{"compound": "CoPt₃Ni₂", "space_group": "C2/m", "system": "(100)-oriented surface, film thickness 6.5 Å", "method": "r2SCAN", "DOS near EF (about ±0.2 eV) [states/eV per atom]": 0.899, "degree of spin polarisation around EF [%]": -55.23, "highest spin magnetic moment among all atomic sites [Bohr magnetons]": 2.192}
{"compound": "Zr3Ti2Sb3", "space_group": "P63/mcm", "system": "V substituting for Ti, 1 in 8", "method": "HSE06", "DOS near EF (about ±0.4 eV) [states/eV per atom]": 0.666}
{"compound": "anti-CdI2-type Ti2O", "space_group": "P-3m1", "method": "HSE12s", "DOS near EF (about ±0.4 eV) [states/eV per atom]": 0.255}
{"compound": "MoIr₅", "space_group": "C2/m", "method": "r²SCAN+D3(BJ)-ATM", "DOS near EF (about ±0.2 eV) [states/eV per atom]": 0.678}
{"compound": "Rb₂CaZn₂S₄", "space_group": "C2/m", "system": "neutral S vacancy defect (Vac_S) (3-fold site), 36-atom supercell, referenced to the pure elements", "method": "optPBE-vdW", "remark": "doubtful: it includes the strain energy of another functional's geometry", "E_f [eV]": 3.29}
{"compound": "Nb₃Mo₄", "space_group": "R3m", "system": "neutral Mo vacancy defect (Vac_Mo) (next to 7 Mo and 7 Nb), 28-atom host supercell", "method": "r²SCAN+SOC", "DOS near EF (about ±0.4 eV) [states/eV per atom]": 0.755}
{"compound": "ordered Cd₀.₂Zn₀.₈Te", "space_group": "I-4", "system": "(100)-oriented surface, film thickness 19.4 Å", "method": "HSE06", "mean NN distance [Å]": 2.621, "distance between the top and bottom atomic planes of the slab [Å]": 19.52, "shortest interatomic distance d_min [Å]": 2.463}
{"compound": "Nb₂Sn", "space_group": "I4/mmm", "system": "neutral Sn vacancy defect (Vac_Sn), 27-atom host supercell", "method": "OFR2", "DOS near EF (about ±0.4 eV) [states/eV per atom]": 0.724}
{"compound": "Fe8Pt", "space_group": "I4/mmm", "system": "(100) surface, 8.6 Å film", "method": "r2SCAN", "WF [eV]": 3.85}
{"compound": "Hf₃Nb₂C₃N₂", "space_group": "I4/mmm", "method": "PBEsol", "DOS near EF (about ±0.2 eV) [states/eV per atom]": 0.320, "G_VRH [GPa]": 193.9, "polycrystalline Young's modulus (Hill) [GPa]": 474.0, "stiffness matrix element C11 [GPa]": 546.0, "stiffness matrix element C12 [GPa]": 215.0, "stiffness matrix element C13 [GPa]": 112.1}
{"compound": "Hf5Ti3C2N4", "space_group": "P1", "method": "r2SCAN", "theoretical density [g/cm3]": 10.48, "mean NN distance [Å]": 2.164, "cell parameter a [Å]": 6.022, "b [Å]": 6.110, "cell parameter along the c axis [Å]": 6.265, "average bond length from Hf to its 4 closest atoms [Å]": 2.223}
{"compound": "Fe₅Pt₃Pd₂", "space_group": "P4/mmm", "method": "MACE-MPA-0 (machine-learned potential)", "K0 [GPa]": 185}
{"compound": "Pd6Se7Cl", "space_group": "Pm", "system": "far pair", "method": "HISS", "DOS near EF (about ±0.4 eV) [states/eV per atom]": 0.375}
{"compound": "CCOC", "space_group": "I4/mmm", "system": "(100)-oriented surface, film thickness 5.7 Å", "method": "r2SCAN", "calculated E_gap [eV]": 0.00, "experiment": "bulk Ca2CuO2Cl2 (I4/mmm): band gap = 2.0 eV (single crystal, 77 K, scanning tunnelling spectroscopy)"}
{"compound": "zinc tantalate", "space_group": "Imm2", "system": "(100)-oriented surface, film thickness 8.4 Å", "method": "HISS", "calculated E_gap [eV]": 5.59, "experiment": "bulk ZnTa2O6 (Pbcn): band gap = 4.36 eV"}
{"compound": "potassium hexafluoroosmate(V)", "space_group": "R-3", "system": "neutral F vacancy defect (Vac_F), 24-atom host supercell", "method": "MS2", "cell spin magnetic moment [Bohr magnetons]": 8, "highest spin magnetic moment among all atomic sites [Bohr magnetons]": 2.199}
{"compound": "Ca5Mg4Al", "space_group": "P4/mmm", "method": "HSE06", "DOS near EF (about ±0.4 eV) [states/eV per atom]": 0.613}
{"compound": "SrTa₄O₁₁", "space_group": "P6₃22", "system": "Ge substituting for O (Ge_O) (site 3 of 3), 1 out of 22", "method": "optB86b-vdW", "remark": "doubtful: it includes the strain energy of another functional's geometry", "substitution energy [eV]": 7.76}
{"compound": "MnPt₄Zn₃", "space_group": "Pmmm", "method": "PBEsol", "magnetization M [μB per atom]": 0.55}
{"compound": "HfSn₂GeO₈", "space_group": "Immm", "method": "PBEsol", "formation energy [eV per atom]": -2.19}
{"compound": "ordered In₀.₅Al₀.₅As₀.₂₅Sb₀.₇₅", "space_group": "Pm", "system": "neutral As on the Al site (As_Al) (next to 1 As and 3 Sb), 32-atom host supercell", "method": "B1WC", "remark": "doubtful", "calculated widest DOS gap near the Fermi level EF [eV]": 0.562, "calculated HOMO-LUMO gap [eV]": 0.562}
{"compound": "ordered BaZr₀.₅Ti₀.₅O₃", "space_group": "Fm-3m", "system": "neutral Ti self-interstitial (Tiᵢ), 30-atom host supercell", "method": "HSE06", "remark": "doubtful: the moment doesn't fit the electron count, so bands are partly filled on this k-mesh", "calculated widest DOS gap near the Fermi level EF [eV]": 2.748, "calculated HOMO-LUMO gap [eV]": 0.000, "cell spin magnetic moment [Bohr magnetons]": 1.25, "highest spin magnetic moment among all atomic sites [Bohr magnetons]": 0.753, "experiment": "undoped BaZr0.5Ti0.5O3 (alloy, Pm-3m): band gap = 3.3 eV (diffuse reflectance)"}
{"compound": "TaMoC₂", "space_group": "P4/mmm", "method": "RPA@r²SCAN", "mixing energy relative to TaC and MoC in the Fm-3m structure [meV atom⁻¹]": 5.886}
{"compound": "Zr₂Ni₂GeSb", "space_group": "I-42d", "method": "r²SCAN+rVV10", "formation energy [eV per atom]": -0.78}
{"compound": "SrAuSbSe3", "space_group": "P21/m", "method": "rMS-RPBEl", "DOS near EF (about ±0.4 eV) [states/eV per atom]": 0.088}
{"compound": "rhombohedral arsenic(III) telluride", "system": "Nb substituting for Te (Nb_Te) (6-fold site), 1 out of 21", "method": "rev-vdW-DF2", "remark": "doubtful", "substitution energy [eV]": 1.12}
{"compound": "Ti₃Se₄", "space_group": "C2/m", "system": "(010)-oriented surface, film thickness 8.7 Å", "method": "r2SCAN", "WF [eV]": 4.46}
{"compound": "Ti₂Ge", "space_group": "I4/mcm", "system": "(101)-oriented surface, film thickness 15.6 Å", "method": "SCAN+rVV10", "remark": "doubtful: it includes the strain energy of another functional's geometry", "surface energy γ [J/m^2]": 2.22}
{"compound": "Na₂ZnSiSe₄", "space_group": "I-4", "system": "(100)-oriented surface, film thickness 16.6 Å", "method": "PBEsol", "surface energy γ [J/m^2]": 0.28}
{"compound": "CaAl2Si2", "space_group": "P63/mmc", "system": "neutral Al interstitial, 30-atom cell", "method": "r2SCAN", "DOS near EF (about ±0.4 eV) [states/eV per atom]": 0.191}
{"compound": "ThPtIn", "space_group": "P-62m", "system": "neutral Th on the In site (Th_In), 27-atom host supercell", "method": "r²SCAN+D3(BJ)", "DOS near EF (about ±0.4 eV) [states/eV per atom]": 0.517}
{"compound": "ordered ZnS₀.₄Se₀.₂Te₀.₄", "space_group": "Cm", "system": "neutral Te vacancy defect (Vac_Te) (site 2 of 2), 30-atom host supercell", "method": "r2SCAN", "calculated widest DOS gap near the Fermi level EF [eV]": 1.896, "calculated HOMO-LUMO gap [eV]": 1.896}